We ran revPBE on tetragonal Ru2BaP2 (space group I4/mmm) and found that its ΔH_f is -0.96 eV per atom. When trigonal In8TeSSe6 (space group P3m1) is calculated with rVV10, the ΔH_f is -0.46 eV per atom. We ran MS2 on orthorhombic Be2Cd2S3Se (space group Pmm2) (remark: doubtful: it includes the strain energy of another functional's geometry) and found that its ΔH_f is -0.77 eV per atom. We ran DFT-PBE on tetragonal SnHgCu2O4 (space group I-42m) and found that its ΔH_f is -0.63 eV per atom. When rutile TiO2 (space group P42/mnm) is calculated with DFT-r2SCAN (remark: doubtful: it includes the strain energy of another functional's geometry), the ΔH_f is -3.36 eV per atom. In experiments on it, the formation enthalpy is -944 kJ/mol (rutile, 298 K). We ran DFT-PBE on monoclinic Mo5WN6 (space group C2/m) (remark: doubtful: it includes the strain energy of another functional's geometry) and found that its ΔH_f is -0.41 eV per atom. We ran PET-OMAD-S (machine-learned potential) on rhombohedral Cd5SeTe4 (space group R3m) and found that its ΔH_f is -0.41 eV per atom. We ran SCAN on tetragonal Cu2PtCo (space group P4mm) (remark: doubtful: it includes the strain energy of another functional's geometry) and found that its ΔH_f is -0.06 eV per atom. When AlB2-type Al2Th is calculated with r2SCAN+rVV10, the ΔH_f is -0.50 eV per atom. Experiment gives it a formation enthalpy of -140 kJ/mol (298 K, direct synthesis calorimetry). We ran DFT-PBEsol on rhombohedral Ga5AsSb4 (space group R3m) and found that its ΔH_f is -0.14 eV per atom. We ran DFT-PBEsol on monoclinic Nb3TaS7Te (space group Cm) (remark: doubtful: it includes the strain energy of another functional's geometry) and found that its ΔH_f is -1.05 eV per atom. When orthorhombic BiP3Se2Te4 (space group Imm2) is calculated with DFT-r2SCAN, the ΔH_f is 0.24 eV per atom.